| Crystal | Space group | System | Functional | Computed band gap [eV] | lab value |
|---|---|---|---|---|---|
| Au-Ag-Sn compound AuAg4Sn | C2/m, monoclinic | - | BEEF-vdW | 0.0 | - |
| Nb-Ni compound NbNi | P4/nmm, tetragonal | - | HISS | 0.0 | - |
| Ta-Ru-Pt compound TaRuPt4 | F-43m, cubic | in the TaRuNi4 lattice | hybrid DFT (HSE06) | 0.0 | - |
| Mn-Pd-Ni compound MnPdNi4 | F-43m, cubic | - | DFT-PBEsol | 0.0 | - |
| ordered AgCl0.75Br0.25 | I-42m, tetragonal | - | HISS | 3.2 | - |
| Ag-Au compound Ag2Au | Cmcm, orthorhombic | - | hybrid DFT (HSE06) | 0.0 | - |
| Ti-Cu-Hg compound Ti4CuHg3 | I4/mmm, tetragonal | - | PBEsol+SOC | 0.0 | - |
| rubidium silver oxide RbAgO2 | Pmmm, orthorhombic | - | vdW-DF-C09 | 0.5 | - |
| hafnium zirconium carbide HfZr3C | Pm-3m, cubic | in the HfZr3O lattice | HISS | 0.0 | - |
| CaIrO3-type magnesium metasilicate | - | [010] axis strained uniaxially by -2% | RS-DDH | 8.5 | unstrained MgSiO3 (enstatite, Pbca): band gap = 8.8 eV (300 K, normal-incidence specular reflectance) |
| ZnMoO4 (zinc molybdate) | P2/c, monoclinic | -4.5% biaxial strain parallel to (100), zero out-of-plane strain | DD-RSH-CAM | 4.6 | ZnMoO4 (P2/c): optical gap = 3.17 eV (at an unstated temperature, by optical absorption, on a powder of microcrystals) |
| K3VS2Se2 | Cmm2, orthorhombic | - | DFT-PBEsol | 1.9 | - |